Calculated properties

BaYAs (space group I4/mmm) by PET-MAD-S 1.6 (machine-learned potential) -> lowest optical phonon at the zone centre (negative if imaginary) 63.11 cm⁻¹
SnGe4Si (space group P3m1) by DFT-PBEsol -> formation energy 0.06 eV per atom
Al5N2PAs2 (space group R3m), R3m ordered phase, 20% dissimilar pairs by MACE-MPA-0 (machine-learned potential) -> volume 17.2 Å³ per atom
TaB2 (space group R-3m) by TPSS (remark: doubtful: it includes the strain energy of another functional's geometry) -> formation energy -0.68 eV per atom [observed: TaB2 (P6/mmm): formation enthalpy -189 kJ/mol, or -0.652 eV per atom (at 298 K, by fluorine bomb calorimetry)]
CaRhBr6 (space group R-3) by SevenNet-l3i5 (machine-learned potential) -> bulk modulus 22 GPa
CH3Br (space group P21/c) by r2SCAN+D3(BJ) -> mean electron effective mass 1.19 electron masses
In7GaTe3Se5 (space group P3m1), at 4.5 GPa by DFT (LDA) (remark: doubtful: the gap is so narrow that the bands may be crossed or inverted) -> computed smallest direct gap 0.060 eV
TaPd2Ni (space group I4/mmm) by DFT-r2SCAN (remark: without LO-TO splitting) -> highest zone-center phonon frequency 240 cm⁻¹
Ru2NiCuAl6 (space group Amm2) by DFT-HSE06 -> computed band gap 0.00 eV
Ge4SnSTe2Se2 (space group C2/m) by DFT-HSE06 (remark: doubtful: it includes the strain energy of another functional's geometry) -> formation energy -0.10 eV per atom
MgZnInAl2 (space group I4mm) by PET-OMAD-S (machine-learned potential) -> bulk modulus 58 GPa
La2VNiO6 (space group R-3), (0001) in-plane biaxial strain of +1%, no out-of-plane cell relaxation by DFT-HSE06 (remark: not the ground state) -> computed band gap 2.78 eV
Sc6FeSe2 (space group P-62m) by mBEEF -> volume 19.7 Å³ per atom
TiCl2 (space group Fmm2) by HSE06+D3 -> longest distance from Ti to its first shell of neighbours 2.435 Å
W5Mn3 (space group I4/mmm), on the lattice of Fe5Mn3 by DFT-r2SCAN -> elastic constant C33 788.6 GPa, elastic constant C44 218.9 GPa, Poisson's ratio (Hill average) 0.348, longitudinal speed of sound in a polycrystal 6.677 km/s, transverse speed of sound in a polycrystal 3.226 km/s, elastic Debye temperature 474.5 K
Pd2InBi3 (space group Amm2) by SOGGA (remark: doubtful: it includes the strain energy of another functional's geometry) -> formation energy -0.18 eV per atom
Cd4ZnSTeSe3 (space group C2), uniaxial strain ∥ [010]: +0.8% by M11 -> computed band gap 6.50 eV
Ga2Al4AsSb5 (space group P3m1) by PET-OMAD-S (machine-learned potential) -> shear modulus (Hill average) 28.64 GPa, Young's modulus (Hill average) 72.65 GPa, elastic constant C11 95.53 GPa, elastic constant C12 32.72 GPa, elastic constant C13 28.04 GPa, elastic constant C33 101.7 GPa
FeCuGa2 (space group P4/mmm), uniaxial strain ∥ [001]: -1.2% by DFT-PBEsol -> computed band gap 0.00 eV
Hf4MgN2S (space group P-6m2) by DFT-PBEsol -> volume 15.4 Å³ per atom
rock salt PbPo by DFT-r2SCAN -> formation energy -0.36 eV per atom
CsScS2 (space group P63/mmc), under an applied pressure of 1 GPa by r2SCAN+SOC -> volume 25.4 Å³ per atom
Pd2Ni (space group I4/mmm), (001)-layered antiferromagnetic order by DFT-HSE06 -> computed band gap 0.00 eV
Ta4WCr3N4 (space group Amm2) by DFT-PBEsol -> bulk modulus 329 GPa
Ag3AsO3 (space group R3c) by DFT (LDA) (remark: doubtful: it includes the strain energy of another functional's geometry) -> formation energy -0.66 eV per atom
RbMnP (space group P4/nmm) by BEEF-vdW -> net magnetic moment 0.00 μB per atom
YHCl2 (space group P63/mmc), +1% [1-100] uniaxial strain, lateral dimensions fixed by HSE06+D3(BJ) -> computed smallest direct gap 5.306 eV, hole mass (harmonic mean over directions) 1.504 m_e, energy relative to the unstrained cell 0.701 meV/atom, uniaxial stress, positive in tension 1.183 GPa
Li2NbVS4 (space group P-6m2) by DFT (LDA) -> hole mass (harmonic mean over directions) 0.811 m_e, shear modulus (Hill average) 67.03 GPa, Young's modulus (Hill average) 162.6 GPa, elastic constant C11 213.1 GPa, elastic constant C12 56.03 GPa
Co4Pt4Ni (space group I4/mmm) by SevenNet-0 (machine-learned potential) -> formation energy -0.03 eV per atom
Y4HfZr3O14 (space group R-3m), -1.5% (0001) biaxial strain by PET-OMat-S (machine-learned potential) -> volume 13.1 Å³ per atom
TiWPt2Al4 (space group Pmm2), -3% (001) biaxial strain by EAM (force field) (remark: doubtful: it relaxed to a cell whose proportions differ from the given one's by over 8%) -> energy relative to the unstrained cell 11.80 meV/atom, mean in-plane stress, positive in tension -3.886 GPa
Ga5PAs4 (space group Imm2), -1.5% (001) biaxial strain by DFT-r2SCAN -> volume 21.8 Å³ per atom